DFT-r2SCAN gives monoclinic Be<sub>2</sub>BPN<sub>4</sub> (Pc, No. 7) a volume of 7 Å³ per atom.
DFT-r2SCAN predicts that hexagonal Sc<sub>2</sub>Ti<sub>3</sub>Ge<sub>3</sub> (P6<sub>3</sub>/mcm, No. 193) has a volume of 18 Å³ per atom.
DFT-r2SCAN predicts that trigonal Zr<sub>4</sub>NbHgCdTlB<sub>8</sub> (P31m, No. 157) has a volume of 14 Å³ per atom.
DFT-r2SCAN gives orthorhombic BaCo<sub>10</sub>As<sub>6</sub> (Pnma, No. 62) a volume of 15 Å³ per atom. When it is measured, the volume is 14.82 Å³/atom (diffraction).
r²SCAN+rVV10 gives trigonal PtSnS<sub>4</sub> (P-3m1, No. 164) a volume of 21 Å³ per atom.
DFT-r2SCAN predicts that hexagonal Zr<sub>6</sub>SiSb<sub>2</sub> (P-62m, No. 189) has a volume of 22 Å³ per atom.
DFT-r2SCAN gives Ni2CuAl (Fm-3m) a volume of 11 Å³ per atom.
DFT-r2SCAN predicts that Mg2AuO2Cl (R-3m) has a volume of 14 Å³ per atom.
HSEsol gives cubic Ag<sub>2</sub>MoO<sub>4</sub> a volume of 14 Å³ per atom. As measured, it has a volume of 14.45 Å³/atom (298 K, diffraction).
r²SCAN+U gives monoclinic CuVO<sub>3</sub> (C2/c, No. 15) a volume of 12 Å³ per atom.
DFT-r2SCAN gives hexagonal Be<sub>3</sub>Al<sub>2</sub>Si<sub>6</sub>O<sub>18</sub> (P6/mcc, No. 192) a volume of 12 Å³ per atom. In the lab, Be3Al2Si6O18 (P6/mcc) shows a volume of 11.64 Å³/atom (diffraction).
DFT-r2SCAN gives AuSbP2 (I-42d) a volume of 24 Å³ per atom.
r²SCAN+rVV10 predicts that TiSnF8 (Cmmm) has a volume of 12 Å³ per atom.
r²SCAN+U predicts that CCTO (CaCu<sub>3</sub>Ti<sub>4</sub>O<sub>12</sub>) has a volume of 10 Å³ per atom. In experiments on it, the volume is 10.15 Å³/atom (diffraction).
r²SCAN+rVV10 predicts that Rb2HgCd2Te4 (Ibam) has a volume of 36 Å³ per atom.
r²SCAN+U predicts that monoclinic LiMg<sub>2</sub>NiO<sub>4</sub> (C2/m, No. 12) has a volume of 9 Å³ per atom.
DFT-r2SCAN gives tetragonal LaOI (P4/nmm, No. 129) a volume of 28 Å³ per atom. Experimentally, it has a volume of 26.12 Å³/atom (diffraction).
DFT-r2SCAN predicts that WMo14 (I4/m) has a volume of 16 Å³ per atom.
DFT-r2SCAN predicts that trigonal Mg<sub>2</sub>Ti<sub>3</sub>N<sub>2</sub> (P-3m1, No. 164) has a volume of 14 Å³ per atom.
DFT-r2SCAN predicts that orthorhombic ordered Hf<sub>0.5</sub>Ti<sub>1.5</sub>N (Amm2, No. 38) has a volume of 13 Å³ per atom.
r²SCAN+rVV10 gives trigonal Li<sub>5</sub>Ta<sub>24</sub>Se<sub>49</sub> (P3m1, No. 156) a volume of 22 Å³ per atom.
DFT-r2SCAN predicts that orthorhombic PmScO<sub>3</sub> (Pnma, No. 62) has a volume of 13 Å³ per atom.
DFT-r2SCAN predicts that trigonal CaBi<sub>2</sub>O<sub>6</sub> (P321, No. 150) has a volume of 14 Å³ per atom.
DFT-PBEsol gives rhombohedral Ni<sub>2</sub>InSn<sub>2</sub>Sb (R-3m, No. 166) a volume of 20 Å³ per atom.
r²SCAN+rVV10 gives monoclinic NaSr<sub>5</sub>Ca<sub>2</sub>MnMo<sub>7</sub>O<sub>32</sub> (P2, No. 3) a volume of 14 Å³ per atom.
r²SCAN+U predicts that γ-Fe<sub>2</sub>SiO<sub>4</sub> (Fd-3m, No. 227) has a volume of 10 Å³ per atom. In the lab, Fe2SiO4 (Fd-3m) shows a volume of 9.98 Å³/atom (293 K, diffraction).
DFT-r2SCAN gives Li4V2O7 (P212121) a volume of 12 Å³ per atom.
DFT-PBEsol gives orthorhombic Ho<sub>2</sub>Pt (Pnma, No. 62) a volume of 24 Å³ per atom.
r²SCAN+rVV10 predicts that tetragonal Ag<sub>39</sub>Te<sub>4</sub> (P-42m, No. 111) has a volume of 19 Å³ per atom.
DFT-r2SCAN predicts that Li2Ca2IF5 (P4/nmm) has a volume of 15 Å³ per atom.
r²SCAN+rVV10 gives tetragonal LaVO<sub>4</sub> (I4<sub>1</sub>/a, No. 88) a volume of 13 Å³ per atom. In the lab, LaVO4 (P21/c) shows a volume of 13.91 Å³/atom (diffraction).
DFT-r2SCAN gives tetragonal Pa<sub>2</sub>N<sub>3</sub>F (P4<sub>2</sub>/mcm, No. 132) a volume of 14 Å³ per atom.